Computed values

Within HSE06 hybrid DFT, Cu₂ZnSiSeS₃ (Cm) is found to have a computed minimum direct energy gap of 2.26 eV, a bandgap calculated with spin–orbit coupling (SOC) of 2.25 eV, a ρ of 4.32 g/cc and a decomposition energy (negative if stable) of 12 meV atom⁻¹.
MgWN₂ (P6₃/mmc) was studied in HSE06 hybrid DFT, where its computed minimum direct energy gap equals 2.40 eV.
Within HSE06 hybrid DFT, K2AuAl3Te6 (C2/c) is found to have a computed minimum direct energy gap of 2.44 eV.
Within r²SCANh, Na₃AgAu₂Se₃ (Pnma) is found to have a computed minimum direct energy gap of 2.47 eV, a bandgap calculated with spin–orbit coupling (SOC) of 2.22 eV, a ρ of 5.73 g/cc and a decomposition energy (negative if stable) of 5 meV atom⁻¹.
Cs2CdGeTe4 (Fddd) was studied in HSE06 hybrid DFT, where its computed minimum direct energy gap equals 1.59 eV and its bandgap calculated with spin–orbit coupling (SOC) equals 1.36 eV.
Within HSE06 hybrid DFT, Na₂CuSbSe₄ (I4̄2m) is found to have a computed minimum direct energy gap of 1.32 eV, a bandgap calculated with spin–orbit coupling (SOC) of 1.22 eV, a ρ of 3.98 g/cc and a decomposition energy (negative if stable) of 73 meV atom⁻¹.
Within r²SCAN+U, Ti₅Sn₃O₁₆ (P4̄m2) is found to have a computed minimum direct energy gap of 2.80 eV.
CaBeP2 (P21/m) (no spin) was studied in r2SCAN meta-GGA, where its computed minimum direct energy gap equals 0.32 eV.
Within HSE06 hybrid DFT, ThSiO4 (P21/c) is found to have a computed minimum direct energy gap of 7.03 eV.
Within HSE06 hybrid DFT, Zn₃TeO₆ (Ia3̄) is found to have a computed minimum direct energy gap of 2.95 eV.
Within HSE06 hybrid DFT, Zn2GeO4 (P4122) is found to have a computed minimum direct energy gap of 3.76 eV. In the lab, Zn2GeO4 (willemite, R-3) shows a band gap of 4.6 eV.
Within HSE06 hybrid DFT, Y₃BiAl₂O₉ (P2₁/c) is found to have a computed minimum direct energy gap of 4.37 eV.
Within r²SCAN+U, V₂O₃F (Cmcm) is found to have a computed minimum direct energy gap of 0.71 eV.
ordered Ba₀.₂₅Sr₀.₇₅MnO₃ (P6̄m2) was studied in r²SCAN+U, where its computed minimum direct energy gap equals 2.31 eV.
Zn₆(BF₄)₂As₃F (P31m) was studied in HSE06 hybrid DFT, where its computed minimum direct energy gap equals 1.72 eV and its bandgap calculated with spin–orbit coupling (SOC) equals 1.62 eV.
Cs₂Ge₄O₉ (P6₃/m) was studied in r²SCANh, where its computed minimum direct energy gap equals 4.69 eV, its ρ equals 5.22 g/cc and its decomposition energy (negative if stable) equals -9 meV atom⁻¹.
ThMo₆Se₂S₆ (P1̄) was studied in HSE06 hybrid DFT, where its computed minimum direct energy gap equals 1.51 eV.
Li₂BeGeS₄ (I4̄) was studied in HSE06 hybrid DFT, where its computed minimum direct energy gap equals 4.21 eV and its bandgap calculated with spin–orbit coupling (SOC) equals 3.88 eV.
Ca2CdBi2 (Cmc21) was studied in HSE06 hybrid DFT, where its computed minimum direct energy gap equals 0.41 eV.
Within HSE06 hybrid DFT, Cs₂RbBiTe₃ (P2₁3) is found to have a computed minimum direct energy gap of 2.25 eV and a bandgap calculated with spin–orbit coupling (SOC) of 1.87 eV.
Within HSE06 hybrid DFT, Ga₂Te₅ (I4/m) is found to have a computed minimum direct energy gap of 1.56 eV. Experiment gives Ga2Te5 (I4/m) a smallest direct gap of 1.36 eV (film, optical absorption corrected for scattering).
Cd₂ZnSe₂S (Cmc2₁) was studied in HSEsol, where its computed minimum direct energy gap equals 1.92 eV, its bandgap calculated with spin–orbit coupling (SOC) equals 1.84 eV, its ρ equals 5.37 g/cc and its decomposition energy (negative if stable) equals 22 meV atom⁻¹.
MgBeS2 (I-42d) was studied in HSE06 hybrid DFT, where its computed minimum direct energy gap equals 4.18 eV.
Within HSE06 hybrid DFT, Sc₂Pt₂BiSb (F4̄3m) is found to have a computed minimum direct energy gap of 0.47 eV, a bandgap calculated with spin–orbit coupling (SOC) of 0.30 eV, a ρ of 10.27 g/cc and a decomposition energy (negative if stable) of 3 meV atom⁻¹.
ordered Sn₀.₅Ge₀.₅O₂ (Cmmm) was studied in HSE06 hybrid DFT, where its computed minimum direct energy gap equals 3.06 eV, its bandgap calculated with spin–orbit coupling (SOC) equals 3.06 eV, its ρ equals 6.66 g/cc and its decomposition energy (negative if stable) equals 51 meV atom⁻¹.
Within HSE06 hybrid DFT, ordered Mg₀.₇₅Cd₀.₂₅Se₀.₁₂₅S₀.₈₇₅ (P4̄m2) is found to have a computed minimum direct energy gap of 2.82 eV.
LiSrBi (Pnma) was studied in optB88-vdW, where its computed minimum direct energy gap equals 0.68 eV.
Within PBE0, Cs2Er2W2SiO12 (P212121) (remark: 4f levels left out) is found to have a computed minimum direct energy gap of 5.70 eV.
Be₂Si₂C₃ (I4̄m2) was studied in HSE06 hybrid DFT, where its computed minimum direct energy gap equals 2.42 eV.
ordered Ga₀.₅Al₀.₅BO₃ (P2/c) was studied in HSE06 hybrid DFT, where its computed minimum direct energy gap equals 7.05 eV.
Within HSE06 hybrid DFT, Pt2SeS (P-4m2) is found to have a computed minimum direct energy gap of 1.47 eV.
Bi₆O₆TeBr₄ (I4/mmm) was studied in HSE06 hybrid DFT, where its computed minimum direct energy gap equals 1.88 eV, its ρ equals 7.86 g/cc and its decomposition energy (negative if stable) equals 20 meV atom⁻¹.